crystal, space group, system, functional, remark, result, experiment
ordered In₀.₅Al₀.₅Se, "I4/mcm, #140", -, SCAN+rVV10, -, heat of formation -0.81 eV atom⁻¹, -
RaS₂, "C2/c, #15", biaxially strained by +1.6% in the (001) plane, r²SCAN, -, lowest zone-centre optic mode frequency (negative when imaginary) 51.28 cm⁻¹, -
LiNbRhIn, F-43m, -, PET-OMat-S (machine-learned potential), -, lowest zone-centre optic mode frequency (negative when imaginary) 173.5 cm⁻¹, -
RbCaIrH₆, "F4̄3m, #216", -, GGA-PBEsol, doubtful, harmonic mean of the directional hole effective masses 7.196 mₑ, -
K₂HfCl₂I₄, "C2/m, #12", -, LAK, -, harmonic mean of the directional hole effective masses 0.988 mₑ, -
Mn₅Fe₃N₂, "I4/mmm, #139", -, r²SCAN, -, density 6.578 g/cm³; ⟨dNN⟩ 2.110 Å; lattice constant a 5.524 Å; c-axis length 7.780 Å; average distance between Mn and its 2 nearest neighbours 1.951 Å; average distance between Fe and its 2 nearest neighbours 2.486 Å, -
delafossite silver indium oxide, -, -, HSE, -, calculated band gap 1.63 eV, "band gap 1.92 eV (α, delafossite)"
Ba₂CdB₂O₆, "C2/m, #12", "[010] axis strained by +3%, remaining dimensions unchanged", RS-DDH, -, calculated minimum vertical band gap 6.107 eV, -
KHO, "Cmc2₁, #36", -, GGA-PBEsol, -, lowest zone-centre optic mode frequency (negative when imaginary) 74.85 cm⁻¹; average high-frequency dielectric constant 2.566; static refractive index n(0) averaged over directions 1.602, "KHO (P21/m): refractive index 1.492 (at 589 nm, middle principal value)"
GaGeIO₆, "P312, #149", -, GGA-PBEsol, -, electron band mass 0.81 mₑ, -
L12 FePt₃, -, biaxially strained by -0.8% in the (001) plane, MVS, not the ground state, average DOS within approximately ±0.2 eV of the Fermi level 0.600 states/eV per atom; average electron speed at the Fermi level 4.499 10⁵ m/s; spin polarisation of the electronic states near the Fermi level -54.57 %; highest spin magnetic moment among all atomic sites 3.507 μ_B, "unstrained FePt3 (Pm-3m): ordered moment 3.3 μB (for Fe, neutron diffraction)"
Zr₂TaMo₃, "P2/m, #10", -, LDA, -, average DOS within approximately ±0.2 eV of the Fermi level 1.085 states/eV per atom, -
Ni2Al3, I4/mmm, -, rMGGAC, -, average DOS within approximately ±0.2 eV of the Fermi level 0.278 states/eV per atom, -
NaCl-type magnesium selenide, -, -, r²SCAN, -, lattice constant a 5.464 Å; density 4.206 g/cm³; ⟨dNN⟩ 2.732 Å; minimum first-shell distance around Mg 2.732 Å; maximum first-shell bond length around magnesium 2.732 Å, "a = 5.45 Å (rock-salt, 298 K), density 4.21 g/cm³ (rock salt)"
niobium monoarsenide (NbAs), "I4₁md, #109", biaxially strained by +1% in the (110) plane, HISS, -, calculated band gap 0.00 eV, "unstrained NbAs (I41md): band gap 0 eV (metallic, no gap)"
CuAu-ordered GaAlN2, P-4m2, +3.38% shear strain between [100] and [001], PET-OMAD-S (machine-learned potential), without LO-TO splitting, maximum zone-center phonon frequency (no LO-TO splitting) 684 cm⁻¹, -
dicopper sulfide (Cu₂S), "Cmcm, #63", -, PET-MAD-S 1.6 (machine-learned potential), -, volume 16.0 Å^3/atom, Cu2S (P43212): volume 15.02 Å³/atom (diffraction)
ordered Sn₀.₁₂₅Ge₀.₂₅Si₀.₆₂₅, "Pmm2, #25", -, r2SCAN0+SOC, -, volume 22.1 Å^3/atom, -
K₂TlPO₄, "I4̄2m, #121", -, GGA-PBEsol, -, volume 17.6 Å^3/atom, -
Tl₂TeCl₂Br₄, "I4/m, #87", -, GGA-PBEsol, -, calculated band gap 2.07 eV, -
NaAlS₂, "P3̄m1, #164", -, GGA-PBEsol, without LO-TO splitting, maximum zone-center phonon frequency (no LO-TO splitting) 449 cm⁻¹, -
FeIrNi, "I4mm, #107", -, BLYP, -, average DOS within approximately ±0.2 eV of the Fermi level 1.189 states/eV per atom; average electron speed at the Fermi level 3.318 10⁵ m/s; spin polarisation of the electronic states near the Fermi level 8.41 %; highest spin magnetic moment among all atomic sites 2.320 μ_B, -
CaMg₃Si₂, "Pn3̄m, #224", -, HSE, -, calculated band gap 0.65 eV, -
NaLi₂Ce₃S₆, "C2/m, #12", -, PET-OMat-S (machine-learned potential), -, volume 23.2 Å^3/atom, -
barium zirconium oxide (BaZrO₃), "P6₃/mmc, #194", -, r²SCAN, without LO-TO splitting, maximum zone-center phonon frequency (no LO-TO splitting) 827 cm⁻¹, "BaZrO3 (cubic perovskite, Pm-3m): highest zone-centre phonon 516 cm⁻¹ (single crystal, infrared reflectivity with Kramers-Kronig analysis)"
titanium monosulphide (TiS), "P6̄m2, #187", -, RPA@r2SCAN, -, heat of formation -1.68 eV atom⁻¹, TiS (P63/mmc): formation enthalpy -65 kcal/mol (298 K)
La₂CuGeAl₆, "P4mm, #99", -, HISS, -, calculated band gap 0.00 eV, -
ordered Mg₀.₂₅Cd₀.₅Zn₀.₂₅Se, "P4̄2m, #111", -, GGA-PBEsol, -, harmonic mean of the directional hole effective masses 0.251 mₑ; VRH shear modulus G 17.61 GPa; aggregate Young's modulus Y (VRH) 47.60 GPa; c11 68.28 GPa; c12 46.53 GPa, -
VPbO₂, "R3̄m, #166", -2% [112̄0] uniaxial strain, HSE, -, volume 14.4 Å^3/atom, -
Mg₃TeS₂, "Cmc2₁, #36", -, r²SCAN, -, volume 25.8 Å^3/atom, -
RhCu2Ga, P4/mmm, +2% uniaxial strain along [110], HSE, -, lowest zone-centre optic mode frequency (negative when imaginary) 142.2 cm⁻¹, -
vanadium monohydride (VH), "Cccm, #66", -, GGA-PBEsol, -, heat of formation -0.27 eV atom⁻¹, -